First-principles data

1. wurtzite ZnTe (P6_3mc), uniaxial strain ∥ [0001]: +3%: PBEsol on HSE06 bands + spin-orbit coupling directionally averaged electron mobility at 300 K 1106 cm²/(V s), longitudinal electron mobility (parallel to stress, 300 K) 1284 cm²/(V s), mean electron mobility transverse to the applied stress at 300 K 1017 cm²/(V s), direction-averaged hole drift mobility at 300 K 198.0 cm²/(V s), longitudinal hole mobility μh (along the stress, T = 300 K) 85.29 cm²/(V s), 300 K mobility of holes averaged over directions perpendicular to the stress 254.3 cm²/(V s) [expt.: ZnTe (phase not stated): electron mobility 340 cm²/(V s) (298 K, measured on illuminated samples); unstrained ZnTe (zinc blende, F-43m): hole mobility 100 cm²/(V s) (approximate)]
2. SiGe (P-6m2): PBEsol on HSE06 bands + spin-orbit coupling (remark: doubtful) directionally averaged electron mobility at 300 K 249.0 cm²/(V s), 300 K electron mobility parallel to the basal plane 270.9 cm²/(V s), electron mobility μe in the c direction at 300 K 205.2 cm²/(V s), direction-averaged hole drift mobility at 300 K 4628 cm²/(V s), basal-plane μp at 300 K 5912 cm²/(V s)
3. wurtzite CdS (P63mc), +1.5% biaxial strain in the (11-20) plane: PBEsol on HSE06 bands + spin-orbit coupling directionally averaged electron mobility at 300 K 379.6 cm²/(V s), average in-plane electron mobility at 300 K (strain plane) 385.1 cm²/(V s), mobility of electrons along the normal to the strained plane at T = 300 K 368.4 cm²/(V s), direction-averaged hole drift mobility at 300 K 33.10 cm²/(V s), mean in-plane hole mobility at 300 K (plane of strain) 18.56 cm²/(V s), hole mobility μh normal to the plane of strain at 300 K 62.19 cm²/(V s) [expt.: CdS (P63mc): electron mobility 350 cm²/(V s) (300 K, undoped); unstrained CdS (wurtzite, P63mc): hole mobility 50 cm²/(V s) (300 K)]
4. BaZrN2 (I-42d): PBEsol on HSE06 bands + spin-orbit coupling directionally averaged electron mobility at 300 K 68.14 cm²/(V s), 300 K electron mobility parallel to the basal plane 69.92 cm²/(V s), electron mobility μe in the c direction at 300 K 64.59 cm²/(V s), direction-averaged hole drift mobility at 300 K 36.05 cm²/(V s), basal-plane μp at 300 K 43.02 cm²/(V s), hole mobility along the c axis at 300 K 22.12 cm²/(V s)
5. cubic HfAuIn (F-43m): PBEsol on HSE06 bands + spin-orbit coupling directionally averaged electron mobility at 300 K 428.2 cm²/(V s), average in-plane electron mobility at 300 K (strain plane) 428.2 cm²/(V s), mobility of electrons along the normal to the strained plane at T = 300 K 428.2 cm²/(V s), direction-averaged hole drift mobility at 300 K 86.83 cm²/(V s), mean in-plane hole mobility at 300 K (plane of strain) 86.83 cm²/(V s), hole mobility μh normal to the plane of strain at 300 K 86.83 cm²/(V s)
6. zinc-blende ZnS (F-43m), -2% uniaxial strain along [001]: PBEsol on HSE06 bands + spin-orbit coupling directionally averaged electron mobility at 300 K 447.6 cm²/(V s), longitudinal electron mobility (parallel to stress, 300 K) 446.1 cm²/(V s), mean electron mobility transverse to the applied stress at 300 K 448.3 cm²/(V s), direction-averaged hole drift mobility at 300 K 57.62 cm²/(V s), longitudinal hole mobility μh (along the stress, T = 300 K) 69.00 cm²/(V s), 300 K mobility of holes averaged over directions perpendicular to the stress 51.93 cm²/(V s) [expt.: unstrained ZnS (F-43m): electron mobility 110 cm²/(V s) (295 K); unstrained ZnS (β, zincblende, F-43m): hole mobility 10 cm²/(V s)]
7. GaBNP (Pmc21), -3.6% uniaxial strain along [100]: PBEsol on HSE06 bands + spin-orbit coupling directionally averaged electron mobility at 300 K 364.0 cm²/(V s), longitudinal electron mobility (parallel to stress, 300 K) 255.2 cm²/(V s), mean electron mobility transverse to the applied stress at 300 K 418.4 cm²/(V s), direction-averaged hole drift mobility at 300 K 190.8 cm²/(V s), longitudinal hole mobility μh (along the stress, T = 300 K) 449.3 cm²/(V s), 300 K mobility of holes averaged over directions perpendicular to the stress 61.58 cm²/(V s)
8. Ga2AlBN4 (P-42m): PBEsol on HSE06 bands + spin-orbit coupling directionally averaged electron mobility at 300 K 877.8 cm²/(V s), 300 K electron mobility parallel to the basal plane 849.7 cm²/(V s), electron mobility μe in the c direction at 300 K 933.9 cm²/(V s), direction-averaged hole drift mobility at 300 K 85.57 cm²/(V s), basal-plane μp at 300 K 88.19 cm²/(V s), hole mobility along the c axis at 300 K 80.32 cm²/(V s)